Calculated properties

As measured, PdBi2 (I4/mmm) has a volume of 24.46 Å³/atom (diffraction). Within r²SCAN, cubic Pd-Bi compound PdBi₂ [Fm3̄m, #225] is found to have a volume of 26.3 Å^3/atom.
CsBi5Te8 [C2/m] was studied in r2SCAN+rVV10, where its crystallographic density Dx equals 6.85 g/cm^3, its energy above the convex hull of competing phases equals 19 meV atom⁻¹ and its cohesive energy (E_coh) equals 2.79 eV per atom.